1. bismuth telluride Bi2Te3 (space group Fdd2, no. 43): GGA-PBEsol V/N 34 Å³ per atom [observed: Bi2Te3 (R-3m): volume 33.95 Å³/atom (diffraction)]
2. PdPtSe2O6 (space group P-1, no. 2), -1% [001] uniaxial strain: r2SCAN+rVV10 V/N 15 Å³ per atom
3. intermetallic Ta4IrCu3 (space group Pmmm, no. 47): r²SCAN V/N 15 Å³ per atom
4. intermetallic MgCoPtIn (space group P4/mmm, no. 123): GGA-PBEsol V/N 15 Å³ per atom
5. Mg2ZnBN3 (space group P63/mmc, no. 194): GGA-PBEsol V/N 12 Å³ per atom
6. Y3Ru2Sn (space group P4/mmm): LDA V/N 21 Å³ per atom
7. magnesium silver tin selenide MgAg2SnSe4 (space group I-4, no. 82): HSE V/N 28 Å³ per atom
8. zirconium vanadium nitride Zr2VN3 (space group Immm, no. 71): SevenNet-0 (machine-learned potential) V/N 11 Å³ per atom